Task: estimate the optB88-vdW result for an isolated sheet of MoTe2.
Answer: computed bandgap energy 1.10 eV

Q: What does GGA-PBEsol give for Hg2Nb3Zr3 [R-3] (2 + 2 superlattice)?
A: The D(E) averaged from about 0.4 eV below to about 0.4 eV above EF is 0.995 states/eV per atom.

Task: estimate the GGA-PBE result for Fe2PtNi [P4/mmm] (2 + 2 superlattice) (remark: doubtful).
Answer: D(E) averaged from about 0.4 eV below to about 0.4 eV above EF 0.840 states/eV per atom and DOS spin polarization near EF -51.83 %

Task: estimate the r²SCAN result for NiCoFePd [Pmmm].
Answer: D(E) averaged from about 0.4 eV below to about 0.4 eV above EF 0.562 states/eV per atom, DOS spin polarization near EF -54.57 % and largest single-site spin moment (m_max) 3.341 Bohr magnetons

Task: estimate the HSE06@PBE result for an isolated sheet of WS2 (remark: doubtful: the step to a band edge, which was taken from another method's bands, may not hold here).
Answer: electron affinity 3.34 eV

Q: What does MACE-MPA-0 (machine-learned potential) give for Ga3Al3P4As2 [Cm] (1 + 1 superlattice)?
A: The S-wave velocity of the polycrystalline material is 3.345 km s⁻¹ and the elastic Debye temperature θD is 397.9 K.

Task: estimate the GGA-PBEsol result for LiMg [P-3m1] (4 + 4 superlattice) (remark: doubtful).
Answer: V/N 21.4 Å³ per atom

Q: What does GGA-PBEsol give for InGaO3 II?
A: The D_calc is 6.671 g/cm3, the average nearest-neighbor distance is 1.992 angstrom, the lattice constant a is 3.329 angstrom, the lattice constant c is 12.06 angstrom and the mean interatomic distance between gallium and its 5 nearest neighbouring atoms is 1.938 angstrom.
Experiment gives it a = 3.31, c = 12.039 Å (diffraction).

Q: What does GGA-PBE give for Cd2SeSO8 [Amm2] (1 + 1 superlattice)?
A: The mh* (harmonic average over directions) is 1.786 m0.

Q: What does r²SCAN give for Mg2Cu2SnSb [Pmn21] (2 + 2 superlattice)?
A: The D_calc is 5.882 g/cm3, the average nearest-neighbor distance is 2.659 angstrom, the lattice constant a is 4.347 angstrom, the lattice parameter b is 8.756 angstrom, the lattice constant c is 6.174 angstrom and the mean interatomic distance between tin and its 4 nearest neighbouring atoms is 2.681 angstrom.

Q: What does HSE give for an isolated sheet of MoSe2 (two layers, parallel, Se over Se)?
A: The computed smallest valence-to-conduction band gap at the same k-point is 2.118 eV.

Task: estimate the r²SCAN result for AlCo2Ti [P4/mmm].
Answer: D(E) averaged from about 0.4 eV below to about 0.4 eV above EF 0.346 states/eV per atom, DOS spin polarization near EF 59.09 % and largest single-site spin moment (m_max) 1.027 Bohr magnetons
In experiments on AlCo2Ti (Fm-3m), the ordered moment is 0.35 μB (for Co).

Task: estimate the DFT-LDA result for NbMoS4 [Cm].
Answer: D(E) averaged from about 0.4 eV below to about 0.4 eV above EF 0.540 states/eV per atom

Task: estimate the GGA-PBEsol result for an isolated sheet of VS2.
Answer: computed bandgap energy 0.00 eV

Task: estimate the r²SCAN result for HfTiSe2Te2 [P3m1] (remark: doubtful).
Answer: D(E) averaged from about 0.4 eV below to about 0.4 eV above EF 0.240 states/eV per atom

Task: estimate the PET-MAD-S 1.6 (machine-learned potential) result for vacancy-ordered double perovskite Cs2SnCl6 [Fm-3m].
Answer: formation energy per atom -1.81 eV per atom